Simulation summary

monoclinic WIr3Co2 in C2/m
functional: PBEsol
average volume per atom: 13.2 Å3/atom

monoclinic Mg3Cd2Zn3O8 in Cm, at 6 GPa
functional: PBEsol
average volume per atom: 12.3 Å3/atom

rhombohedral AlCuF6 in R-3
functional: SevenNet-l3i5 (machine-learned potential)
average volume per atom: 11.5 Å3/atom

CoAl2SO8 in Cmmm, +1.6% biaxial strain in the (001) plane
functional: HSE06
average volume per atom: 8.6 Å3/atom

monoclinic InAl5Sb6 in Pm, +1% biaxial strain in the (001) plane
functional: PBEsol
average volume per atom: 30.6 Å3/atom

MgScCuZn in P-43m
functional: r2SCAN
average volume per atom: 17.0 Å3/atom

monoclinic ZrTi3Co2Ni2Ge4 in Pm, at 4.5 GPa
functional: HSE06
average volume per atom: 13.6 Å3/atom

monoclinic C10H6Ga2F4N4 in C2/m, +1.5% uniaxial strain along [001]
functional: r2SCAN+rVV10
average volume per atom: 11.6 Å3/atom

D019 Fe3Ge in P63/mmc, spins parallel
functional: PBEsol
average volume per atom: 11.5 Å3/atom
measured: Fe3Ge (P63/mmc): volume = 12.21 Å³/atom (diffraction)

triclinic W3FeS4 in P-1
functional: MACE-MPA-0 (machine-learned potential)
average volume per atom: 16.6 Å3/atom

rhombohedral Hf2MnRu3 in R-3m
functional: PBEsol
average volume per atom: 15.4 Å3/atom

tetragonal La2Y4Li5Cd in I4/mmm
functional: PBEsol
average volume per atom: 25.8 Å3/atom

cubic TiCrIrZn in F-43m, -3% uniaxial strain along [001]
functional: PBEsol
average volume per atom: 13.7 Å3/atom

rhombohedral HgZn6Te7 in R3m
functional: PET-MAD-S 1.6 (machine-learned potential)
average volume per atom: 29.5 Å3/atom

C16H6S6 in C2/c, at 2 GPa
functional: r2SCAN+D3(BJ)
average volume per atom: 11.3 Å3/atom
measured: C16H6S6 (C2/c) at ambient pressure: volume = 12.73 Å³/atom (160 K, diffraction)

tetragonal Sc5Ag4Cd in P4/mmm
functional: r2SCAN
average volume per atom: 20.4 Å3/atom